Calculated properties

- cubic Ho3Sm5Fe2Au2 in F-43m, cubic: PBE mean atomic volume 24.8 Å³/atom
- trigonal gadolinium scandate in P3m1, trigonal: PBEsol mean atomic volume 12.4 Å³/atom; vs experiment: GdScO3 (Pnma): volume 12.47 Å³/atom (diffraction)
- CsCl-type CsBr in Pm-3m, -2.4% biaxial strain in the (110) plane: PET-OMAD-S (machine-learned potential) mean atomic volume 36.9 Å³/atom
- monoclinic ordered Hf0.5Ti0.5RuO4 in P2/m, monoclinic: PET-OMAD-S (machine-learned potential) mean atomic volume 10.9 Å³/atom
- tetragonal Sc2Ni2In in P4/mbm, tetragonal: PBE mean atomic volume 17.2 Å³/atom
- orthorhombic MgSn2O5 in Cmcm, orthorhombic: PBEsol mean atomic volume 13.5 Å³/atom
- orthorhombic CuGaAl in Fmmm, orthorhombic, -1.5% biaxial strain in the (001) plane: SevenNet-l3i5 (machine-learned potential) (remark: doubtful: it relaxed to a cell whose proportions differ from the given one's by over 8%) mean atomic volume 15.1 Å³/atom
- In3AlN4 in Pm, -1.5% biaxial strain in the (100) plane: r2SCAN mean atomic volume 13.9 Å³/atom
- tetragonal SrCu2S2 in I4/mmm, tetragonal: PET-OMat-S (machine-learned potential) mean atomic volume 18.0 Å³/atom
- Ti2N2O in Cmcm, at 4 GPa: AM05 mean atomic volume 13.1 Å³/atom
- cubic nickel in Fm-3m, cubic: SevenNet-0 (machine-learned potential) mean atomic volume 10.8 Å³/atom; vs experiment: volume 10.94 Å³/atom (diffraction)
- cubic NiFe in Pm-3m, cubic: r2SCAN mean atomic volume 11.5 Å³/atom; vs experiment: NiFe (P4/mmm): volume 11.49 Å³/atom (diffraction)